Compound & Space group & System & Method & Remark & Result & experiment \\
\hline
B2 TiCo & Pm-3m & -0.75% uniaxial strain along [111] & LDA (VWN) & doubtful & DOS within ~0.2 eV of E_F 1.386 states/eV per atom; ⟨v_F⟩ 3.189 10⁵ m/s & - \\
Co₅Y & P6/mmm & - & GGA-PBE & - & DOS within ~0.2 eV of E_F 1.593 states/eV per atom; spin polarization near E_F -79.23 %; largest local magnetic moment (spin contribution) 1.523 μ_B & ordered moment 1.72 μB (for Co, polarized neutron diffraction) \\